| Formula | Space group | Case | Method | Remark | Result | experiment |
|---|---|---|---|---|---|---|
| SnGeSe2 | Cmc21 | (110) surface, 8.3 Å film | HSE06@PBE | - | electron affinity χ 3.63 eV | - |
| Pt$_2$Al$_3$ | - | thin film exposing the (10$\bar{1}$0) face, thickness of about 11 Å, with substitution of the outermost Al by Ga | DFT (PBE) | - | density of states N(E) averaged over approximately E$_F$ ± 0.2 eV 0.322 states/eV per atom | - |
| α-PbO2-type tin dioxide | - | (100)-oriented surface, 9.5 Å thick film | LAK | - | computed bandgap 1.76 eV | SnO2 (Pbcn): band gap = 3.79 eV (film, (100) face, optical transmittance) |
| LaPt$_5$ | #191 | - | DFT (r2SCAN) | - | density of states N(E) averaged over approximately E$_F$ ± 0.4 eV 0.656 states/eV per atom | - |
| Al2Ga3As5 | Cm | Ge substituting for Al (site 2 of 2), 1 in 6 | DFT (LDA) | - | computed widest band gap in the vicinity of the Fermi level 0.515 eV; computed ε(lowest unoccupied) − ε(highest occupied) 0.000 eV | Al0.40Ga0.60As (alloy, F-43m): band gap = 1.92 eV (film, 296 K, band-edge photoluminescence peak energy, composition by AES) |
| cubic spinel zinc indate | - | $\mathrm{V_{In}}^{×}$, relative to the pure elements, supercell of 28 atoms | DFT (LDA) | doubtful: it includes the strain energy of another functional's geometry | formation energy 8.81 eV | - |
| Hf$_2$SiSn | #11 | - | DFT (PBE) | - | density of states N(E) averaged over approximately E$_F$ ± 0.2 eV 0.384 states/eV per atom | - |
| InAlSb2 | Cm | neutral Sb vacancy (site 2 of 6), 36-atom cell | hybrid DFT (HSE06) | - | total magnetic moment per cell 1 μB; maximum spin magnetic moment on a single atom 0.051 μB | - |